Computed values

| Formula | Space group | System | Theory | Result | observed |
|---|---|---|---|---|---|
| KIBr2 | No. 166 | - | PBEsol | hole effective mass (harmonic mean over directions) 1.202 m_0; C11 16.00 GPa; C12 12.69 GPa; C13 5.86 GPa; C33 14.24 GPa | - |
| zinc selenide (ZnSe) | - | (110) in-plane biaxial strain of -1% | HSE06 | theoretical lowest direct band-gap energy E_dir 2.443 eV | unstrained ZnSe (F-43m): band gap 2.6 eV (0 K) |
| L10 MnPd | No. 123 | +3% axial strain in the [001] direction | rSCAN | cell volume per atom 14.9 Å³/atom | unstrained MnPd (P4/mmm): volume 14.84 Å³/atom (diffraction) |
| orthorhombic silver aluminate | - | (001) in-plane biaxial strain of -2.4% | HISS+SOC | theoretical lowest direct band-gap energy E_dir 3.417 eV | - |
| Ra4BiP3H4 | R3m | - | AM05+SOC | conduction-band effective mass 0.87 m_0 | - |
| RbKSb2S4 | C2 | -0.8% biaxial strain in the (001) plane | HSE06 | theoretical lowest direct band-gap energy E_dir 2.484 eV; strain energy 0.360 meV per atom; half-trace of the in-plane stress tensor (compression negative) -0.224 GPa | - |
| CuAgIn4Sn4 | No. 38 | - | PET-OMAD-S (machine-learned potential) | E_form 0.04 eV per atom | - |
| Sc4GaAs5 | No. 44 | - | AM05 | conduction-band effective mass 1.74 m_0 | - |
| CsSnGaF6 | No. 1 | - | SG4 | E_form -2.53 eV per atom | - |
| Hf2VSi2Ge | No. 65 | in the unit cell of Ti2VSi2Ge | PBEsol | electronic density of states near the Fermi level (within about 0.2 eV) 0.507 states/eV per atom | - |
| Ba2SrMgS4 | No. 65 | - | r2SCAN | cell volume per atom 28.6 Å³/atom | - |
| Ga2Sc2AlN5 | R3m | at 12 GPa | HSE06 | theoretical lowest direct band-gap energy E_dir 2.538 eV | - |